Computed values

## SnSi7C4Ge4 [P3m1]
PET-OMAD-S (machine-learned potential) results
cell volume per atom: 15.1 Å3/atom

## Ni5Pt4Fe3 [#38], +1.5% isotropic strain within the (010) plane
PET-OMat-S (machine-learned potential) results
cell volume per atom: 13.1 Å3/atom

## MgHfCs2Br6 [#164]
PET-OMat-S (machine-learned potential) results
cell volume per atom: 35.1 Å3/atom

## NiCoMo2 [#47]
PET-OMat-S (machine-learned potential) results
cell volume per atom: 13.0 Å3/atom

## Co5Ir [#12]
SevenNet-0 (machine-learned potential) results
cell volume per atom: 11.5 Å3/atom

## AuCu3Sn4 [Pmma], +2% biaxial strain in the (001) plane
DFT-PBEsol results
cell volume per atom: 19.9 Å3/atom

## W3Ge2Si4 [#8], P = 2 GPa
DFT (LDA) results
cell volume per atom: 13.6 Å3/atom

## A15 V3Ga [Pm-3n]
DFT-PBE results
cell volume per atom: 13.7 Å3/atom

## GeBi2Sb2Te7 [#164], uniaxial strain ε = -3% along [11-20]
rev-vdW-DF2 results
cell volume per atom: 32.1 Å3/atom

## rock-salt niobium carbide, +1.5% isotropic strain within the (001) plane
MEAM (force field) results
cell volume per atom: 12.1 Å3/atom
measured: unstrained NbC (Fm-3m): volume = 11.16 Å³/atom (diffraction)

## ReTiS2Se2 [#187]
PBE+D3(BJ) results
cell volume per atom: 19.2 Å3/atom

## Mo2HfZrSi4 [#25]
PET-OMat-S (machine-learned potential) results
cell volume per atom: 16.4 Å3/atom